Calculated properties

Formula, Symmetry, System, Method, Remark, Result, lab value
Ba2Cu2Cd2S5, "C2/m, #12", "Ni dopant on a Cu site, 1 out of 6", optB88-vdW, doubtful, computed largest spacing between adjacent energy levels near the Fermi level 0.697 eV, undoped Ba2Cu2Cd2S5 (C2/m): band gap = 2.21 eV (UV-vis diffuse reflectance)
GeSb4Se7, P-3m1, "Te substituting for Se (site 3 of 4), 1 in 28", r²SCAN, -, computed largest spacing between adjacent energy levels near the Fermi level 0.250 eV; computed occupied-unoccupied gap 0.250 eV, -